compound, symmetry, system, method, remark, result, observed
K2AuBrCl3, "Amm2, orthorhombic", -, HSEsol, -, average volume per atom 29.9 Å³ per atom, -
MoCu2Al, P2/m, -, SevenNet-l3i5 (machine-learned potential), -, minimum optical phonon frequency ω_min at the Γ point (imaginary modes negative) 25.54 1/cm, -
In2Ga3N5, I-4m2, at 2 GPa, LDA, -, calculated smallest direct gap 0.541 eV, "In2Ga3N5 (alloy, P63mc): band gap = 2.05 eV (film, optical transmission)"
AgCuZnGeSe4, "I-4, tetragonal", -, r²SCAN, without LO-TO splitting, highest Γ-point phonon frequency 249 1/cm, -
intermetallic RuAl2, "Fddd, orthorhombic", (100) plane strained biaxially by -0.5%, r²SCAN, -, minimum optical phonon frequency ω_min at the Γ point (imaginary modes negative) 132.0 1/cm, -
lithium silver scandium sulfide LiAgSc2S4, "I-4, tetragonal", -, PBEsol, -, calculated electronic band gap 1.88 eV, -
intermetallic SrPt2Cu3, "P6/mmm, hexagonal", -, PBEsol, -, bulk modulus B0 129 GPa, -
Hg3Zn3Se3STe2, Cm, -, r²SCAN, -, me* 0.05 m_0, -
BNbO4, "F-43m, cubic", -, r²SCAN, -, average volume per atom 18.3 Å³ per atom, BNbO4 (I41/amd): volume = 8.81 Å³/atom (diffraction)
matlockite-type CeOBr, -, -, PBEsol+U, -, largest local spin magnetic moment μ_spin 0.983 μB, -
barium copper oxide BaCu2O2, "I41/amd, tetragonal", -, PBEsol, -, minimum optical phonon frequency ω_min at the Γ point (imaginary modes negative) 46.05 1/cm, -
Pt2Rh3Al5, P4/mmm, -, PBEsol, -, enthalpy of formation -1.02 eV atom⁻¹, -